Task: estimate the r2SCAN+rVV10 result for SrCu2 (P6/mmm).
Answer: mean atomic volume 21.6 A^3/atom

Task: estimate the r2SCAN result for KIn2Sn2 (I4/mmm).
Answer: mean atomic volume 31.3 A^3/atom

Task: estimate the r2SCAN result for SrAsH (R3m).
Answer: mean atomic volume 22.4 A^3/atom

Task: estimate the r2SCAN result for PtSi2 (Fm-3m).
Answer: mean atomic volume 16.0 A^3/atom

Q: What does r2SCAN give for CaPt (Cmcm) (no spin)?
A: The mean atomic volume is 22.8 A^3/atom.

Q: What does r2SCAN give for Zr2Ti3Tc2Zn (P4/mmm)?
A: The mean atomic volume is 17.1 A^3/atom.

Experimentally, SmCrO3 (Pm-3m) has a volume of 11.50 Å³/atom (diffraction).
Q: What does r2SCAN give for perovskite SmCrO3?
A: The mean atomic volume is 11.3 A^3/atom.

Task: estimate the r2SCAN result for NaHf2N3 (Immm).
Answer: mean atomic volume 11.9 A^3/atom

Q: What does r2SCAN give for Bi8GaB23S48 (P1)?
A: The mean atomic volume is 24.9 A^3/atom.

Task: estimate the r2SCAN+rVV10 result for YOBr3 (Cmc21).
Answer: mean atomic volume 26.7 A^3/atom

Task: estimate the r2SCAN result for Zr4PdZn (I422).
Answer: mean atomic volume 20.1 A^3/atom

Task: estimate the r2SCAN+rVV10 result for Ba2HgO3 (R-3m).
Answer: mean atomic volume 22.3 A^3/atom

Task: estimate the r2SCAN result for Fe2RuIr (I4/mmm).
Answer: mean atomic volume 13.2 A^3/atom

Q: What does r2SCAN+rVV10 give for HgI4 (C2/c) (spin-unpolarized)?
A: The mean atomic volume is 42.0 A^3/atom.

When Ga2S3 (Cc) is measured, the volume is 21.34 Å³/atom (294 K, diffraction).
Task: estimate the r2SCAN result for monoclinic Ga2S3.
Answer: mean atomic volume 22.0 A^3/atom

Task: estimate the PBE0 result for GeF3 (P21).
Answer: mean atomic volume 16.2 A^3/atom